crystal & space group & case & theory & remark & result & measured \\
\hline
Y$_{3}$RhAgPdGa$_{3}$ & P$\bar{6}$ & - & r2SCAN meta-GGA & - & lattice constant a 7.353 Å; lattice constant c 3.811 Å; density 7.380 g/cm³; mean distance to the nearest neighbour 2.762 Å; shortest distance from Pd to its first shell of neighbours 2.817 Å; longest distance from Pd to its first shell of neighbours 2.898 Å & - \\
Cd$_{2}$Hg$_{2}$ZnSe$_{5}$ & I$\bar{4}$m2 & - & HSE06 hybrid DFT & - & lattice constant a 4.280 Å; lattice constant c 30.54 Å; density 6.448 g/cm³; mean distance to the nearest neighbour 2.614 Å; shortest distance from Zn to its first shell of neighbours 2.509 Å; longest distance from Zn to its first shell of neighbours 2.509 Å & - \\
Al$_{2}$TaC$_{2}$ & C2/c & - & r2SCAN meta-GGA & - & lattice constant a 5.352 Å; lattice constant b 8.698 Å; lattice constant c 5.385 Å; density 7.336 g/cm³; mean distance to the nearest neighbour 2.075 Å; β of the conventional cell 110.7 ° & - \\
Pd$_{3}$Ag$_{2}$ & P4/mmm & ε$_{biax}$ = +2% in the (001) plane & r2SCAN meta-GGA & - & lattice constant a 2.851 Å; lattice constant c 19.58 Å; density 11.16 g/cm³; mean distance to the nearest neighbour 2.802 Å; shortest distance from Pd to its first shell of neighbours 2.750 Å; longest distance from Pd to its first shell of neighbours 2.851 Å & - \\
Sn$_{7}$Ge$_{5}$Si$_{2}$ & Cm & - & r2SCAN meta-GGA & - & lattice constant a 14.23 Å; lattice constant b 4.301 Å; lattice constant c 12.96 Å; density 5.264 g/cm³; mean distance to the nearest neighbour 2.544 Å; β of the conventional cell 95.94 ° & - \\
Mg$_{2}$Sc$_{2}$Cu & I4/mmm & - & DFT (PBEsol) & - & lattice constant a 3.250 Å; lattice constant c 19.22 Å; density 3.305 g/cm³; mean distance to the nearest neighbour 2.900 Å & - \\
Pd$_{8}$Te & I4/mmm & under uniaxial strain of +0.75% in the [110] direction & r2SCAN meta-GGA & - & lattice constant a 8.336 Å; lattice constant c 4.051 Å; density 11.55 g/cm³; mean distance to the nearest neighbour 2.765 Å; shortest distance from Pd to its first shell of neighbours 2.760 Å; longest distance from Pd to its first shell of neighbours 2.851 Å & - \\
In$_{6}$PBi$_{2}$Sb$_{3}$ & Cm & under uniaxial strain of +3% in the [001] direction & r2SCAN meta-GGA & - & lattice constant a 24.00 Å; lattice constant b 4.558 Å; lattice constant c 8.204 Å; density 5.944 g/cm³; mean distance to the nearest neighbour 2.772 Å; shortest distance from Sb to its first shell of neighbours 2.810 Å & - \\
TaV$_{2}$Nb$_{2}$Si$_{10}$ & I4/mmm & under 7.5 GPa pressure & r2SCAN meta-GGA & - & lattice constant a 3.166 Å; lattice constant c 39.78 Å; density 6.244 g/cm³; mean distance to the nearest neighbour 2.541 Å; shortest distance from V to its first shell of neighbours 2.516 Å; longest distance from V to its first shell of neighbours 2.561 Å & - \\
SnGe$_{5}$Se$_{5}$Te & P2/m & - & r2SCAN meta-GGA & - & lattice constant a 7.042 Å; lattice constant b 4.068 Å; lattice constant c 9.955 Å; density 5.848 g/cm³; mean distance to the nearest neighbour 2.821 Å; β of the conventional cell 90.09 ° & - \\
Sc$_{5}$Ag$_{4}$Zn & P4/mmm & under uniaxial strain of -1.5% in the [110] direction & r2SCAN meta-GGA & - & lattice constant a 3.353 Å; lattice constant c 17.37 Å; density 6.138 g/cm³; mean distance to the nearest neighbour 2.916 Å; shortest distance from Zn to its first shell of neighbours 2.868 Å; longest distance from Zn to its first shell of neighbours 2.895 Å & - \\
EuGe$_{3}$ & P6$_{3}$/mmc & - & DFT (PBEsol) & - & lattice constant a 6.215 Å; lattice constant c 4.850 Å; density 7.570 g/cm³; mean distance to the nearest neighbour 2.796 Å & a = 6.409, c = 4.953 Å (293 K, synchrotron powder XRD) \\
HfGa2F8 & C2/m & - & DFT (PBEsol) & - & lattice constant a 8.584 Å; lattice constant b 7.091 Å; density 4.961 g/cm³; β of the conventional cell 93.43 ° & - \\
Cr$_{2}$Ru & Fd$\bar{3}$m & - & r2SCAN meta-GGA & - & lattice constant a 6.607 Å; density 9.447 g/cm³; mean distance to the nearest neighbour 2.470 Å; shortest distance from Ru to its first shell of neighbours 2.739 Å; longest distance from Ru to its first shell of neighbours 2.861 Å & - \\
C$_{7}$H$_{3}$ClN$_{2}$O$_{2}$ & P$\bar{1}$ & under uniaxial strain of -0.8% in the [010] direction & HSE06+D3 & - & lattice constant a 7.231 Å; lattice constant b 7.630 Å; lattice constant c 7.714 Å; density 1.602 g/cm³; mean distance to the nearest neighbour 1.222 Å; shortest distance from O to its first shell of neighbours 1.220 Å & C7H3ClN2O2 (P-1): a = 7.226, b = 7.761, c = 7.797 Å (single crystal, 294 K, single-crystal X-ray diffraction, on the paper's own axes) \\
PtAgCuAl & Pmmm & -1.6% biaxial strain in the (001) plane & r2SCAN meta-GGA & - & lattice constant a 3.497 Å; lattice constant b 3.836 Å; lattice constant c 4.230 Å; density 11.52 g/cm³; mean distance to the nearest neighbour 2.595 Å; shortest distance from Ag to its first shell of neighbours 2.595 Å & - \\
In$_{3}$Cu$_{2}$Co$_{2}$Sb$_{3}$ & P3m1 & - & r2SCAN meta-GGA & - & lattice constant a 4.158 Å; lattice constant c 12.89 Å; density 8.212 g/cm³; mean distance to the nearest neighbour 2.583 Å & - \\
ordered Hf$_{0.5}$Ti$_{0.5}$Si$_{2}$ & F222 & ε$_{biax}$ = +1.2% in the (001) plane & r2SCAN meta-GGA & - & lattice constant a 4.971 Å; lattice constant b 8.523 Å; lattice constant c 8.693 Å; density 6.108 g/cm³; mean distance to the nearest neighbour 2.584 Å; shortest distance from Si to its first shell of neighbours 2.564 Å & - \\
Mg$_{5}$ZnSe$_{3}$Te$_{3}$ & P3m1 & ε$_{biax}$ = +0.75% in the (11$\bar{2}$0) plane & HSE06 hybrid DFT & - & lattice constant a 4.371 Å; lattice constant c 21.43 Å; density 3.804 g/cm³; mean distance to the nearest neighbour 2.610 Å; shortest distance from Zn to its first shell of neighbours 2.483 Å; longest distance from Zn to its first shell of neighbours 2.682 Å & - \\
AgCu2O4 & Imma & -0.5% biaxial strain in the (010) plane & r2SCAN meta-GGA & doubtful: two programs disagree under PBEsol & lattice constant a 5.957 Å & - \\
ZnVPO6 & Cm & - & HSE06 hybrid DFT & doubtful: two programs disagree under PBEsol & lattice constant a 9.678 Å & - \\
CsRbSnI$_{6}$ & I$\bar{4}$m2 & - & DFT (PBEsol) & doubtful: the cell may not be fully relaxed & lattice constant a 8.157 Å; lattice constant c 11.43 Å; density 4.797 g/cm³ & - \\
FeB-type hafnium monosilicide & - & - & DFT (PBEsol) & - & lattice constant a 6.823 Å; lattice constant b 3.758 Å; lattice constant c 5.202 Å; density 10.29 g/cm³; mean distance to the nearest neighbour 2.568 Å & a = 6.889, b = 3.772, c = 5.223 Å (diffraction, on the paper's own axes), density 10.28 g/cm³ (X-ray) \\
CoFeY2Ge4 & C2, monoclinic & - & r2SCAN meta-GGA & - & lattice constant a 9.234 Å; lattice constant b 16.47 Å; lattice constant c 5.870 Å; density 6.856 g/cm³; mean distance to the nearest neighbour 2.479 Å; β of the conventional cell 108.4 ° & - \\
CH$_{3}$SiNO & Pnma & ε$_{biax}$ = +2% in the (001) plane & HSE06+D3 & - & lattice constant a 8.096 Å; lattice constant b 6.712 Å; lattice constant c 6.923 Å; density 1.291 g/cm³; mean distance to the nearest neighbour 1.349 Å; shortest distance from N to its first shell of neighbours 1.192 Å & CH3SiNO (Pnma): a = 7.96, b = 6.52, c = 7.1 Å (single crystal, 138 K, single-crystal X-ray diffraction, on the paper's own axes) \\
calcium orthogermanate (Ca$_{2}$GeO$_{4}$) & I4/mmm & under 16 GPa pressure & HSE06 hybrid DFT & - & lattice constant a 3.616 Å; lattice constant c 11.47 Å; density 4.802 g/cm³; mean distance to the nearest neighbour 1.933 Å & Ca2GeO4 (K2NiF4 type, I4/mmm) at ambient pressure: a = 3.7, c = 11.88 Å (298 K, X-ray powder diffraction), density 4.42 g/cm³ (298 K, X-ray density, X-ray powder diffraction) \\
Sc$_{4}$Al$_{3}$N$_{7}$ & R3m & - & HSE06 hybrid DFT & - & lattice constant a 3.049 Å; lattice constant c 52.05 Å; density 4.266 g/cm³; mean distance to the nearest neighbour 2.137 Å & - \\
W$_{2}$Mo$_{2}$Se$_{3}$Te$_{5}$ & Cm & under 2 GPa pressure & r2SCAN+rVV10 & - & lattice constant a 27.54 Å; lattice constant b 3.429 Å; lattice constant c 5.936 Å; density 8.701 g/cm³; mean distance to the nearest neighbour 2.606 Å; shortest distance from Mo to its first shell of neighbours 2.542 Å & - \\
GeSb$_{4}$S$_{7}$ & P$\bar{3}$m1 & - & r2SCAN+rVV10 & - & lattice constant a 3.875 Å; lattice constant c 21.66 Å; density 4.622 g/cm³; mean distance to the nearest neighbour 2.687 Å & - \\
TiFe$_{3}$Al$_{2}$ & P4/mmm & ε$_{biax}$ = -2.4% in the (001) plane & DFT (PBEsol) & - & lattice constant a 2.812 Å; lattice constant c 8.744 Å; density 6.468 g/cm³; mean distance to the nearest neighbour 2.460 Å; shortest distance from Ti to its first shell of neighbours 2.467 Å; longest distance from Ti to its first shell of neighbours 2.467 Å & - \\
Cd$_{2}$Hg$_{4}$S$_{3}$Se$_{3}$ & Cm & ε$_{biax}$ = -2.4% in the (100) plane & r2SCAN meta-GGA & - & lattice constant a 19.18 Å; lattice constant b 4.181 Å; lattice constant c 8.359 Å; density 6.904 g/cm³; mean distance to the nearest neighbour 2.587 Å; shortest distance from Cd to its first shell of neighbours 2.545 Å & - \\
Ga$_{4}$AlBAs$_{4}$Sb$_{2}$ & Cm & - & r2SCAN meta-GGA & - & lattice constant a 6.965 Å; lattice constant b 12.01 Å; lattice constant c 6.963 Å; density 5.187 g/cm³; mean distance to the nearest neighbour 2.336 Å; β of the conventional cell 109.1 ° & - \\